compound & space group & system & measured & method & remark & result \\
\hline
lautite (CuAsS) & - & +0.75% biaxial strain in the (001) plane & unstrained CuAsS (Pnma): volume = 19.35 Å³/atom (298 K, diffraction) & MACE-MPA-0 (machine-learned potential) & - & average volume per atom 20.2 A^3/atom \\
Ba$_{2}$SnTiO$_{6}$ & Amm2 & - & - & HSE & - & calculated lowest direct band-gap energy E$_{dir}$ 4.094 eV \\
BaB$_{2}$CrO$_{6}$ & R-3 & - & - & r²SCAN & - & net magnetization 0.20 Bohr magnetons per atom \\
TiNiSi$_{4}$ & F222 & - & - & SevenNet-l3i5 (machine-learned potential) & doubtful: it relaxed to a cell whose proportions differ from the given one's by over 8% & isotropic shear modulus μ (Hill approximation) 37.91 GPa; VRH Young's modulus 103.9 GPa; Poisson's ratio (Voigt–Reuss–Hill average) 0.370; longitudinal wave velocity of the polycrystalline aggregate 6.326 km s⁻¹; v$_{t}$ (polycrystal) 2.875 km s⁻¹; Debye temperature Θ$_{D}$ from the average sound velocity 408.2 K \\